First-principles data

Task: estimate the r2SCAN+D3(BJ)-ATM result for AgBC₄N₄ (P-43m, cubic).
Answer: static dielectric constant ε_0 3.2

Q: What does DFT-PBEsol give for CsRhTe₂ (R-3m, rhombohedral) (remark: doubtful)?
A: The static dielectric constant ε_0 is 19.6.

Task: estimate the DFT-PBEsol result for CsK₃H₄ (I4/mmm, tetragonal) ((001) in-plane biaxial strain of +0.8%).
Answer: static dielectric constant ε_0 12.9

Task: estimate the DFT-r2SCAN result for ZnAl₂O₄ spinel (Fd-3m, cubic) ((110) in-plane biaxial strain of -3%).
Answer: static dielectric constant ε_0 8.1
Experiment gives unstrained ZnAl2O4 (Fd-3m) a static permittivity of 8.5 (microwave dielectric measurement).

Task: estimate the DFT-r2SCAN result for Ti₂Pt₂GeSn (R3m, rhombohedral).
Answer: static dielectric constant ε_0 23.5

Q: What does DFT-r2SCAN give for AlScGe2O7 (C2)?
A: The static dielectric constant ε_0 is 15.0.

Task: estimate the DFT-r2SCAN result for MgGeP₂O₈ (C2/m, monoclinic) (+2% axial strain along [001] at fixed cross-section).
Answer: static dielectric constant ε_0 9.2

Q: What does r2SCAN+D4 give for CaCu2SiTe4 (I-42m)?
A: The static dielectric constant ε_0 is 10.6.

Task: estimate the DFT-PBEsol result for AlGeO₃ (P-31m, trigonal).
Answer: static dielectric constant ε_0 8.6

Q: What does DFT-r2SCAN give for LaY₃Pd₄O₁₀ (Pm, monoclinic) ((001) in-plane biaxial strain of +1.2%)?
A: The static dielectric constant ε_0 is 18.4.

Task: estimate the DFT-r2SCAN result for CsK₂BiF₆ (R3, rhombohedral) (under an applied pressure of 6 GPa).
Answer: static dielectric constant ε_0 5.6

Task: estimate the DFT-PBEsol result for ilmenite-type MgGeO3 (R-3) (-1% uniaxial strain along [0001]).
Answer: static dielectric constant ε_0 10.8
Experimentally, unstrained MgGeO3 (Pbca) has a static permittivity of 6.8 (polycrystal, microwave dielectric measurement).

Task: estimate the DFT-PBEsol result for RbLi₂ScAs₂ (P-3m1, trigonal) (remark: doubtful).
Answer: static dielectric constant ε_0 28.3

Q: What does DFT-r2SCAN give for weberite-type Y₃TaO₇ (C222₁, orthorhombic)?
A: The static dielectric constant ε_0 is 22.7.

Q: What does DFT-PBEsol give for RbAlSbH (P3m1, trigonal)?
A: The static dielectric constant ε_0 is 10.3.

Q: What does DFT-PBEsol give for Ba₂SrPbTe₄ (P2/m, monoclinic)?
A: The static dielectric constant ε_0 is 18.7.

Q: What does DFT-PBEsol give for SnS₂ (I-42d, tetragonal)?
A: The static dielectric constant ε_0 is 10.1.
As measured, SnS2 (P-3m1) has a static permittivity of 6.2 (along c).

Q: What does DFT-PBEsol give for Cs₄SiGeS₆ (Cm, monoclinic)?
A: The static dielectric constant ε_0 is 8.4.

Task: estimate the DFT (LDA) result for Sr3NF3 (Pm-3m) (remark: doubtful).
Answer: static dielectric constant ε_0 15.0

Q: What does DFT-PBEsol give for Mg₂Cd₃S₅ (R-3m, rhombohedral) ((10-10) in-plane biaxial strain of +2%) (remark: doubtful)?
A: The static dielectric constant ε_0 is 27.7.

Task: estimate the DFT-PBEsol result for KIrS₂ (R-3m, rhombohedral).
Answer: static dielectric constant ε_0 11.1

Q: What does DFT-PBEsol give for SrAgSCl (P4/nmm, tetragonal) (under uniaxial strain of +1.2% in the [001] direction) (remark: doubtful)?
A: The static dielectric constant ε_0 is 29.4.

Task: estimate the DFT-PBEsol result for LaHTeS (Pm, monoclinic).
Answer: static dielectric constant ε_0 14.4

Task: estimate the DFT-PBEsol result for Mg₃MoO₆ (R3, rhombohedral).
Answer: static dielectric constant ε_0 18.3